Simulation summary

Compound & Space group & Case & measured & Theory & Remark & Result \\
\hline
Na2LaBiTeS3 & Pm & uniaxial strain ∥ [001]: +0.5% & - & GW (G0W0@r2SCAN) & - & calculated lowest direct band-gap energy E_dir 2.960 eV \\
rock-salt TiN & Fm-3m & +2% biaxial strain in the (111) plane & - & r²SCAN & - & lowest Γ-point phonon frequency excluding acoustic modes (imaginary reported as negative) 486.9 cm-1 \\
MgTiAuZn & F-43m & - & - & PBEsol & - & density of states within about 0.2 eV of the Fermi energy 0.537 states/eV per atom; average Fermi velocity 3.857 10⁵ m/s; G_VRH 46.13 GPa; Hill-averaged Young's modulus 121.8 GPa; C11 138.4 GPa; C12 100.3 GPa \\
LiCa2SbO & P4/mmm & - & - & r²SCAN & - & formation enthalpy -1.91 eV atom⁻¹ \\
Lu2Zr2O7 & C2/m & - & - & TASK & - & harmonic mean of the directional hole effective masses 2.212 m_0 \\
ScZnAsO & P4/nmm & - & - & PBEsol & without LO-TO splitting & highest-frequency Γ mode without LO–TO splitting 517 cm-1 \\
InGaB3P5 & Cm & - & - & MACE-MPA-0 (machine-learned potential) & without LO-TO splitting & highest-frequency Γ mode without LO–TO splitting 484 cm-1 \\
TaMn & Pm-3m & - & - & LDA & - & volume per atom 13.5 Å³/atom \\
MoSi2 (molybdenum disilicide) & P4/mmm & - & - & LDA & - & density of states within about 0.2 eV of the Fermi energy 0.628 states/eV per atom; average Fermi velocity 3.393 10⁵ m/s \\
CaV2O6 & C2/m & - & - & HSE06 & - & calculated lowest direct band-gap energy E_dir 4.502 eV \\
YGaAl2N4 & Pmm2 & on the lattice of ScGaAl2N4 & - & DD-r2SCANH & - & calculated lowest direct band-gap energy E_dir 4.281 eV \\
Ir3Ga2Al & P4/mmm & - & - & HSE06 & - & lowest Γ-point phonon frequency excluding acoustic modes (imaginary reported as negative) 74.15 cm-1 \\
ZrS2 (zirconium disulfide) & Fd-3m & - & ZrS2 (phase not stated): band gap = 1.7 eV (bulk) & HSE06 & - & calculated energy gap 1.25 eV \\
AuBO2 & Cc & in the AgBO2 lattice & - & PBEsol & doubtful & static k value 6.1 \\
CdCuO2 & I-42d & - & - & r²SCAN & - & volumetric mass density 6.354 g/cm³; mean nearest-neighbour (NN) spacing 2.011 angstrom; cell length a 4.719 angstrom; c lattice constant 9.763 angstrom; mean Cu-site bond distance (CN = 4) 1.948 angstrom \\
In3Al3P2Sb4 & P3m1 & - & - & MACE-MPA-0 (machine-learned potential) & - & formation enthalpy -0.18 eV atom⁻¹ \\
Cu2CdSnSeTe3 & Cm & uniaxial strain ∥ [010]: +3% & - & r²SCAN & - & volume per atom 29.1 Å³/atom \\
ordered PbS0.25Te0.75 & C2/m & uniaxial strain ∥ [010]: +0.75% & - & r²SCAN & doubtful & mean clamped-ion dielectric constant 20.27; long-wavelength index of refraction (isotropic average) 4.502 \\
Ir2PdCd3 & Cmmm & - & - & r²SCAN & - & density of states within about 0.2 eV of the Fermi energy 0.470 states/eV per atom \\
Sr3CaAu2Sb2 & P-4m2 & - & - & PBEsol & - & polycrystalline longitudinal sound velocity 3.380 km/s; polycrystalline transverse sound velocity 1.923 km/s; θD from the mean sound velocity 208.8 K \\
GeSi10C & P3m1 & (0001)-plane biaxial strain: -2% & - & HSE12s & - & volume per atom 18.0 Å³/atom \\
ordered In0.375Ga0.625Sb & R3m & - & - & PBE0-1/3+SOC & - & calculated energy gap 0.94 eV \\
ilmenite-type lithium niobate & R-3 & +2% biaxial strain parallel to (11-20), zero out-of-plane strain & unstrained LiNbO3 (R3c): band gap = 4.0 eV (approximate) & PBEsol & - & calculated energy gap 3.92 eV \\
In2Al5Sb4As3 & R3m & - & - & GAM & doubtful: the gap is so narrow that the bands may be crossed or inverted & calculated energy gap 0.13 eV \\
In7PAs6 & R3m & external pressure of 6 GPa & - & HSE06 & - & calculated energy gap 0.98 eV \\
MgCd2Zn3O6 & R3 & - & - & r²SCAN & - & volume per atom 13.1 Å³/atom \\
CdS (cadmium sulfide) & P42/mnm & - & CdS (F-43m): highest zone-centre phonon = 246 cm⁻¹ (film, 4.1 nm, 100 K, in situ resonant Raman) & r2SCAN+D4 & without LO-TO splitting & highest-frequency Γ mode without LO–TO splitting 318 cm-1 \\
cubic boron phosphide & - & - & highest zone-centre phonon = 794 cm⁻¹ (zinc blende, 300 K, Raman scattering) & SevenNet-0 (machine-learned potential) & without LO-TO splitting & highest-frequency Γ mode without LO–TO splitting 574 cm-1 \\
PdPt2In3 & P-3m1 & - & - & PBEsol & - & K0 143 GPa \\
ScAu5 & F-43m & - & - & SevenNet-0 (machine-learned potential) & - & volume per atom 19.3 Å³/atom \\
Si3Ni2 & I4/mmm & - & - & BEEF-vdW & - & formation enthalpy -0.13 eV atom⁻¹ \\
MoS3 (molybdenum trisulfide) & Imma & - & - & r²SCAN & - & maximum first-shell bond length around molybdenum 2.401 angstrom \\